Calculated properties

* tetragonal LaVO<sub>4</sub> (I4<sub>1</sub>/amd): DFT-PBEsol atomic volume 14.9 Å³ per atom [experimental value: LaVO4 (P21/c): volume 13.91 Å³/atom (diffraction)]
* Ti<sub>3</sub>NbC<sub>4</sub> (Pm-3m): DFT-PBEsol atomic volume 10.2 Å³ per atom